- Ba$_{4}$HgBi$_{2}$ [I4/mcm]: r2SCAN+rVV10 calculated energy gap 0.00 eV
- LiBa$_{2}$Cd$_{2}$As$_{3}$ [P6$_{3}$/mmc]: r2SCAN+rVV10 calculated energy gap 0.70 eV
- NaAgO [I4/mmm]: HSE06 calculated energy gap 2.40 eV
- Li$_{2}$Ni$_{2}$MnO$_{5}$ [C2/m]: r2SCAN+U calculated energy gap 1.35 eV
- VS$_{3}$ [C2/m]: r²SCAN calculated energy gap 0.00 eV
- Rb2MgGeS4 [C2]: G0W0 with spin-orbit coupling calculated energy gap 4.98 eV
- PbBr$_{3}$ [R-3]: r²SCAN calculated energy gap 0.71 eV
- Li$_{2}$Pd$_{2}$Al [R-3m]: r²SCAN calculated energy gap 0.00 eV
- PbI$_{2}$ (lead diiodide) [Pmmn]: r2SCAN+rVV10 calculated energy gap 2.27 eV; vs lab value: PbI2 (P-3m1): band gap = 2.5 eV (earlier measurements by other methods)
- WO2Br2 [Cc]: HSE06 calculated energy gap 2.00 eV
- CaBrCl [Pca21]: r²SCAN calculated energy gap 5.18 eV
- Ag$_{3}$BiI$_{6}$ [P312]: HSE06 calculated energy gap 2.82 eV